{"formula": "chalcopyrite CuGaSe2", "case": "ε_[110] = +3%, uniaxial", "xc": "PBE0", "computed Eg [eV]": 1.94, "observed": "unstrained CuGaSe2 (chalcopyrite, I-42d): band gap = 1.7 eV"}
{"formula": "orthorhombic lithium copper oxide (Li2CuO2)", "sg": "Immm, orthorhombic", "xc": "PBEsol+U", "total magnetic moment per atom [μ_B/atom]": 0.20, "observed": "saturation moment per atom = 0.198 μB (single crystal, in a saturating field, 1.45 K, pulsed-field magnetization to 60 T)"}
{"formula": "orthorhombic scandium niobium hydride (ScNbH2)", "sg": "Pmmm, orthorhombic", "case": "ε_[100] = +2.4%, uniaxial", "xc": "DFT-PBEsol", "computed Eg [eV]": 0.00}
{"formula": "orthorhombic lutetium yttrium aluminum oxide (Lu2YAl3O9)", "sg": "Cmmm, orthorhombic", "case": "at the lattice parameters of La2YAl3O9", "xc": "DFT-PBE", "average nearest-neighbor distance [Å]": 2.009, "mean bond length between the Lu site and its 12 nearest neighbours [Å]": 2.663}
{"formula": "tetragonal barium titanium germanide (BaTiGe)", "sg": "P4/nmm, tetragonal", "xc": "DFT (r2SCAN)", "a-axis lattice constant [Å]": 4.303, "c lattice constant [Å]": 10.57, "ρ [g/cc]": 4.373, "average nearest-neighbor distance [Å]": 2.897, "smallest first-neighbour distance of titanium [Å]": 2.616, "maximum first-shell bond length around titanium [Å]": 2.616}
{"formula": "CaPbHf2O6", "sg": "P4/mmm", "xc": "DFT (LDA)", "remark": "doubtful: it includes the strain energy of another functional's geometry", "formation energy per atom [eV per atom]": -3.22}
{"formula": "OsMnO4", "sg": "Cmmm", "xc": "DFT-PBEsol", "formation energy per atom [eV per atom]": -1.38}
{"formula": "D022 NbPd3", "case": "biaxially strained by -0.8% in the (100) plane", "xc": "DFT (r2SCAN)", "c lattice constant [Å]": 7.965, "ρ [g/cc]": 11.25, "average nearest-neighbor distance [Å]": 2.764, "smallest first-neighbour distance of niobium [Å]": 2.764, "maximum first-shell bond length around niobium [Å]": 2.807, "ε⊥ (normal to the (100) plane) [%]": 1.029, "observed": "unstrained NbPd3 (I4/mmm): a = 3.87, c = 7.96 Å (diffraction)"}